According to PET-OMAD-S+D3(BJ) (machine-learned potential), WMoS2Se2 [P-6m2] (remark: without LO-TO splitting) has a highest zone-center phonon frequency of 424 cm-1.

According to PBE+D2, rock-salt GaN [Fm-3m] (-4.5% biaxial strain in the (001) plane) (remark: without LO-TO splitting) has a highest zone-center phonon frequency of 434 cm-1. In the lab, unstrained GaN (F-43m) shows a highest zone-centre phonon of 552 cm⁻¹.

According to HSE, a sheet of Zr2S3Se (+1.6% biaxial strain in its plane) has a calculated band gap of 1.81 eV.

At the GGA-PBEsol level, Li2AuBi [F-43m] (at 5 GPa) shows a calculated band gap of 0.00 eV.

At the rev-vdW-DF2 level, MoReTe4 [P-6m2] shows a density of states within about 0.2 eV of the Fermi level of 0.667 states/eV per atom.

At the GGA-PBEsol level, pre-perovskite PbTiO3 shows a hole mass (harmonic mean over directions) of 1.153 m_e.

According to MACE-MPA-0 (machine-learned potential), SrPbTi2O6 [I-42m] (remark: without LO-TO splitting) has a highest zone-center phonon frequency of 773 cm-1.

At the PBE+D3(BJ) level, NbSeS [P-6m2] shows a volume of 19.9 Å³/atom.

At the LDA level, h-MgO [P63/mmc] (started as P63/mmc) (remark: without LO-TO splitting) shows a highest zone-center phonon frequency of 558 cm-1. As measured, MgO (rocksalt, Fm-3m) has a highest zone-centre phonon of 396.5 cm⁻¹ (single crystal, 295 K, infrared reflectance).

At the GGA-PBE level, RuNiSnSi [Pmn2_1] (biaxial ε∥ = +0.8%, (100) plane) shows a lattice constant a of 3.644 Å, a lattice constant b of 6.326 Å, a lattice constant c of 5.569 Å, a density of 7.931 g/cm³, a mean distance to the nearest neighbour of 2.415 Å and a shortest distance from Ru to its first shell of neighbours of 2.358 Å.

According to HSE06@PBE, 2H-Si0.5Ge0.5 ([1-100] axis strained uniaxially by +1%) has a calculated band gap of 0.86 eV. As measured, Si0.5Ge0.5 (alloy, amorphous) has an optical gap of 1.43 eV (film, hydrogenated a-Si,Ge:H, about 50 at.% Ge, magnetron sputtered, Tauc plot).

According to GGA-PBEsol, SrHfO3 [Imma] (+1% [100] uniaxial strain, lateral dimensions fixed) has a static dielectric constant of 35.7. In the lab, unstrained SrHfO3 (orthorhombic perovskite, Pnma) shows a static permittivity of 26.2 (300 K, parallel-plate capacitance).